Computed values

formula; symmetry; case; theory; remark; result; experiment
NaBiTi2O6 (BNT); P4mm; neutral Ti-site vacancy, supercell size: 40 atoms; DD-RSH-CAM; -; "theoretical max. energy gap near EF 4.911 eV; theoretical HOMO-LUMO gap 4.911 eV"; undoped Bi0.5Na0.5TiO3 (rhombohedral perovskite, R3c): band gap 3.3 eV
Li2O (dilithium oxide); P42/mnm; (001) surface plane, t_film = 10.7 Å; sX-LDA; -; E_vac − E_VBM 5.97 eV; -
Fe2Co2Ge; R-3m; -; r2SCAN; -; magnetic moment per atom 1.73 Bohr magnetons per atom; -
Hf2TaC2N (11-20); P3m1; t_film = 4.8 Å; HSE06; -; theoretical bandgap energy 0.00 eV; -
Cd3Zn2S5; -; (100) slab, approximately 8 Å thick, {110} in cubic notation; PBEsol; -; "a-axis lattice constant 5.675 angstrom; lattice parameter b 19.88 angstrom; mean nearest-neighbour distance 2.340 angstrom; distance between the outermost atomic planes 6.339 angstrom"; -
trigonal bismuth(III) fluoride (0001); -; t_film = 10.7 Å; r2SCAN; -; conduction band minimum below the vacuum level 3.25 eV; -
BaCa3Mg4P4H4; I4mm; -; PET-OMat-S (machine-learned potential); -; atomic volume 18.8 Å3/atom; -
NiIn5; I4/mcm; neutral In vacancy (10-fold site), 24-atom cell; r2SCAN; doubtful; DOS near EF (about ±0.4 eV) 0.435 states/eV per atom; -
MgRuCoGe; F-43m; neutral Ge-on-Mg antisite, supercell size: 32 atoms; HSE06; -; DOS near EF (about ±0.4 eV) 0.207 states/eV per atom; -
K2AuCoO4; Amm2; -; PBEsol; -; formation energy -1.05 eV atom⁻¹; -
HfNb2VC4; I4/mmm; neutral Nb-on-Hf antisite, supercell size: 32 atoms; PBEsol; -; DOS near EF (about ±0.4 eV) 0.426 states/eV per atom; -
LaAgMo2O8; I-4; -; PET-OMat-S (machine-learned potential); -; "elastic modulus C44 18.06 GPa; ν_VRH 0.356"; -